When ZnIn2Se4 (space group I-4) is calculated with DFT (PBEsol), the wavenumber of the lowest-lying optical phonon at the Brillouin zone centre (negative if imaginary) is 64.85 cm^-1, the mean phonon thermal conductivity κ_ph at a temperature of 300 K is 4.072 W/m-K, the κ_L perpendicular to c at 300 K is 3.836 W/m-K, the c-axis lattice thermal conductivity at 300 K is 4.544 W/m-K and the Tr(κ_L)/3 at 300 K with zero isotopic mass variance is 4.130 W/m-K. We ran DFT (PBEsol) on VMo5 (space group Cmmm) and found that its volume per atom is 14.9 Å^3/atom. When Ca2SiGeO6 (space group Fm-3m) (on the lattice of Sr2SiGeO6) is calculated with DFT-LDA, the Δn (n_e − n_o) is 0.000. When V2B3 (space group Cmcm) (uniaxial strain ε = +3% along [100]) is calculated with DFT (PBEsol), the volume per atom is 8.3 Å^3/atom. In the lab, unstrained V2B3 (Cmcm) shows a volume of 8.41 Å³/atom (diffraction). When NbSiP (space group P4/nmm) is calculated with r2SCAN meta-GGA, the N(E) within ~0.2 eV of E_F is 0.224 states/eV per atom. We ran DFT (PBEsol) on Mn3Pb (space group P4mm) and found that its volume per atom is 14.7 Å^3/atom. When rhombohedral BiFeO3 (space group R3c) (-1% biaxial strain in the (10-10) plane) is calculated with MS-B86bl, the net magnetic moment μ is 0.00 μ_B/atom. Experiment gives BiFeO3 (perovskite) a saturation moment per atom of 0.01 μB (in a saturating field, 5 K, weak ferromagnetism of canted antiferromagnet, epitaxial film, SQUID magnetometry). We ran DFT (PBEsol) on Ga4N3P (space group Pm) and found that its wavenumber of the lowest-lying optical phonon at the Brillouin zone centre (negative if imaginary) is 89.07 cm^-1. We ran PET-MAD-S 1.6 (machine-learned potential) on MgLaZnIn2 (space group I-4m2) and found that its c44 is 33.67 GPa, its polycrystalline Poisson's ratio ν (Hill average) is 0.304, its longitudinal sound speed in the polycrystalline material is 3.958 km s⁻¹, its aggregate shear-wave velocity V_S is 2.102 km s⁻¹ and its θ_D^el is 241.8 K. When Na2Ag2Cl3Br (space group P4/mmm) is calculated with vdW-DF-cx, the calculated band-gap energy is 1.13 eV. When cubic double perovskite strontium aluminum niobate ((001) biaxial strain, ε = -1%) is calculated with DFT (PBEsol), the wavenumber of the lowest-lying optical phonon at the Brillouin zone centre (negative if imaginary) is -66.78 cm^-1. When TiTa2Mn (space group P4/mmm) is calculated with DFT (PBEsol), the K_0 is 196 GPa. We ran HSE12s on MgSc2C (space group R-3m) and found that its wavenumber of the lowest-lying optical phonon at the Brillouin zone centre (negative if imaginary) is 99.19 cm^-1. We ran HSE06 hybrid DFT on rock-salt zinc monoselenide ((001) biaxial strain, ε = +3%) and found that its volume per atom is 19.6 Å^3/atom. Experimentally, unstrained ZnSe (F-43m) has a volume of 22.55 Å³/atom (diffraction). When AlBP2 (space group R3m) (+2.4% shear strain between [1-100] and [0001]) is calculated with TASK, the calculated band-gap energy is 1.08 eV. When CuScSe2 (space group I-42d) is calculated with B1WC, the calculated band-gap energy is 2.13 eV. When Al3B3As4Sb2 (space group P3m1) ((0001) biaxial strain, ε = -1.5%) is calculated with r2SCAN+SOC, the calculated band-gap energy is 0.00 eV. When CeFeGe3 (space group I4mm) (uniaxial strain ε = +1% along [001]) is calculated with r2SCAN meta-GGA, the wavenumber of the lowest-lying optical phonon at the Brillouin zone centre (negative if imaginary) is 98.19 cm^-1. When MoNi (space group Pmma) is calculated with r2SCAN meta-GGA, the wavenumber of the lowest-lying optical phonon at the Brillouin zone centre (negative if imaginary) is 61.58 cm^-1. We ran AM05+SOC on Pt6AuSb (space group Fm-3m) and found that its N(E) within ~0.2 eV of E_F is 0.862 states/eV per atom. When In2GaAlSb4 (space group I-42m) is calculated with HSE06 hybrid DFT, the calculated minimum direct energy gap is 0.735 eV. We ran DFT-LDA on Pb5Si3 (space group Amm2) and found that its N(E) within ~0.2 eV of E_F is 0.354 states/eV per atom. When YScV2O8 (space group I-4m2) is calculated with r2SCAN meta-GGA, the K_0 is 151 GPa. When Cs2RbPF6 (space group Fm-3m) is calculated with DFT-LDA, the ΔE_f is -2.89 eV atom⁻¹. We ran MACE-MPA-0 (machine-learned potential) on Na2TlInBr4 (space group P2/m) (uniaxial strain ε = +1.5% along [100]) and found that its volume per atom is 33.3 Å^3/atom. We ran BLYP on CaZnTa2N2O4 (space group I-42m) (remark: doubtful: it includes the strain energy of another functional's geometry) and found that its ΔE_f is -1.96 eV atom⁻¹. We ran HSE06 hybrid DFT on InGaSb2 (space group P2/m) and found that its N(E) within ~0.2 eV of E_F is 0.398 states/eV per atom and its ⟨v_F⟩ is 9.684 10⁵ m/s. When Au2In3Sb (space group R3m) is calculated with PET-OMAD-S (machine-learned potential), the volume per atom is 23.9 Å^3/atom. When Hg2Ga2O5 (space group R3m) is calculated with DFT (PBEsol), the wavenumber of the lowest-lying optical phonon at the Brillouin zone centre (negative if imaginary) is 23.02 cm^-1. When Ga2Al3As2Sb3 (space group R3m) (under 1.5 GPa) is calculated with HSE06 hybrid DFT, the calculated band-gap energy is 1.14 eV. When YZrCu2Sn2 (space group P-6m2) is calculated with SOGGA11, the N(E) within ~0.2 eV of E_F is 0.429 states/eV per atom. We ran DFT (PBEsol) on ZnSiN2 (zinc silicon nitride) (space group R3m) (under 9 GPa) and found that its wavenumber of the lowest-lying optical phonon at the Brillouin zone centre (negative if imaginary) is 158.6 cm^-1, its mean phonon thermal conductivity κ_ph at a temperature of 300 K is 69.12 W/m-K, its κ_L perpendicular to c at 300 K is 77.97 W/m-K, its c-axis lattice thermal conductivity at 300 K is 51.42 W/m-K and its Tr(κ_L)/3 at 300 K with zero isotopic mass variance is 82.41 W/m-K.